Simulation summary

Task: estimate the rVV10 result for a sheet of Fe2P2S3Se3 (Cm) (2-layer-thick film).
Answer: density of states within about 0.2 eV of the Fermi level 0.607 states/eV per atom, spin polarisation near the Fermi level -32.16 % and largest spin moment on one atom 3.223 μB

Q: What does DFT-PBEsol give for the (100) surface plane of epsilon-Ag3Sn (t_film = 4.8 Å)?
A: The density of states within about 0.2 eV of the Fermi level is 0.513 states/eV per atom.

Experimentally, CdP2 (phase not stated) has a band gap of 1.93 eV (approximate).
Q: What does HSE06@PBE give for CdP2 (Pna21)?
A: The calculated band gap is 2.09 eV.

Task: estimate the DFT-r2SCAN result for F at the O position in disodium molybdate (I41/amd) (on 1 of 16 sublattice sites).
Answer: lattice constant a 6.397 Å, lattice constant c 9.103 Å, mean distance from the doped site to its nearest neighbour 2.039 Å and change in volume per atom 0.389 %

Task: estimate the revPBE result for PtCoCu2Al4 (Pmm2).
Answer: volume 13.4 Å³/atom

Task: estimate the LAK result for the (010) surface of BiSbSeTe2 (Cm) (6.4 Å film) (remark: doubtful: it includes the strain energy of another functional's geometry).
Answer: surface energy 0.31 J/m2

Q: What does DFT-PBEsol give for the (11-20) surface of ZnSiCS (R3m) (6.6 Å film)?
A: The ionization energy is 5.02 eV.

Task: estimate the SevenNet-0 (machine-learned potential) result for Mn at the Ru position in marcasite-type ruthenium diphosphide (Pnnm) (on 1 of 8 sublattice sites).
Answer: substitution energy 0.37 eV

When Mo0.5W0.5Se2 (monolayer, P63/mmc) is measured, the optical gap is 1.65 eV (monolayer, 12 K, photoluminescence).
Task: estimate the HSE06@PBE result for a neutral Se vacancy (site 2 of 4) in MoWSe4 (P-3m1) (36-atom cell).
Answer: calculated widest gap near the Fermi level 1.175 eV and calculated gap between filled and empty levels 1.175 eV

Task: estimate the DFT-r2SCAN result for the (001) surface plane of Ni3Sn2Sb2 (C2/m) (t_film = 5.0 Å) (remark: doubtful: it includes the strain energy of another functional's geometry).
Answer: surface energy 0.43 J/m2

Task: estimate the MS2 result for a substitutional Cu atom in gold (Fm-3m) (on 1 of 27 sublattice sites) (remark: doubtful: it includes the strain energy of another functional's geometry).
Answer: substitution energy -0.02 eV

Q: What does DFT-PBEsol give for a sheet of Ni2Ga2S4Br3Cl?
A: The energy of formation is -0.58 eV/atom.

In experiments on NiTi (CsCl type, Pm-3m), the formation enthalpy is -15.9 kcal/mol (298 K).
Q: What does PET-OMat-S (machine-learned potential) give for NiTi (P21/m)?
A: The energy of formation is -0.40 eV/atom.

Q: What does PET-OMat-S (machine-learned potential) give for Fe3CoPdNi (Amm2)?
A: The volume is 12.1 Å³/atom.

Task: estimate the optB88-vdW result for a sheet of HfZrSn2S8 (Pm) (1L).
Answer: ionization energy 6.84 eV

Task: estimate the PW91 result for a neutral vacant N site (next to 6 Sc) in Sc2InN3 (P-3m1) (24-atom supercell, referenced to the pure elements) (remark: doubtful: it includes the strain energy of another functional's geometry).
Answer: defect formation energy 4.16 eV

Q: What does PET-OMAD-S (machine-learned potential) give for Cd at the Sb position in Au5Sb (R32) (on 1 of 4 sublattice sites)?
A: The substitution energy is -0.78 eV.

Q: What does DFT-PBEsol give for a neutral Ti antisite on the Hf site in HfZrTiN3 (P3m1) (24-atom simulation cell)?
A: The density of states within about 0.4 eV of the Fermi level is 0.360 states/eV per atom.

Task: estimate the rev-vdW-DF2 result for a sheet of AlSe (C2/m) (1 layer).
Answer: mean electron mass 0.34 m_e

Task: estimate the vdW-DF-C09 result for the (010) surface plane of Li4AlTaO6 (Amm2) (t_film = 5.2 Å).
Answer: ionization energy 5.22 eV

Task: estimate the DFT-PBE result for Ge substituting for P in In4As3P (P-43m) (1 in 4) (remark: doubtful).
Answer: substitution energy 1.07 eV

Task: estimate the DFT-PBE result for Pb at the Al position (12-fold site) in IrCuAl2 (Cmme) (on 1 of 16 sublattice sites).
Answer: lattice constant a 5.203 Å, lattice constant b 8.174 Å, lattice constant c 5.281 Å, mean distance from the doped site to its 12 nearest neighbours 2.828 Å and change in volume per atom 2.980 %

Q: What does PET-MAD-S 1.6 (machine-learned potential) give for the (010) surface plane of Hg3S2Se (Cm) (t_film = 12.6 Å)?
A: The surface energy is 0.20 J/m2.

Task: estimate the DFT-PBEsol result for the (100) surface plane of K5Sr2As3 (I4/mmm) (t_film = 8.1 Å).
Answer: work function 2.47 eV

Q: What does DFT (LDA) give for the (11-20) surface of Al2NP (R-3m) (9.4 Å film)?
A: The density of states within about 0.2 eV of the Fermi level is 0.141 states/eV per atom.

Task: estimate the DFT-PBE result for the (110) surface plane of Heusler Ni2MnSn (t_film = 6.3 Å) (remark: doubtful: it includes the strain energy of another functional's geometry).
Answer: surface energy 1.44 J/m2

Q: What does DFT-r2SCAN give for Ag substituting for Mg (site 2 of 2) in Mg4GeSiO8 (P3m1) (12.5% Ag)?
A: The net spin moment of the cell is 0.999 μB and the largest spin moment on one atom is 0.481 μB.

Q: What does DFT (LDA) give for the (11-20) surface plane of BaHfO2 (R3m) (t_film = 5.5 Å)?
A: The electron affinity is 1.75 eV.

Task: estimate the DFT-PBEsol result for PdPt5Ge3 (Amm2).
Answer: density of states within about 0.2 eV of the Fermi level 0.213 states/eV per atom

Q: What does DFT-r2SCAN give for Ta3Al5 (P4/mmm)?
A: The lattice constant a is 3.957 Å and the lattice constant c is 8.245 Å.

Task: estimate the DFT-PBE result for the (100) surface of Zn5S3SeTe (Imm2) (4.0 Å film).
Answer: calculated band gap 1.81 eV

Task: estimate the DFT-PBEsol result for the (001) surface of InCl (Cmcm) (6.7 Å film).
Answer: electron affinity 3.24 eV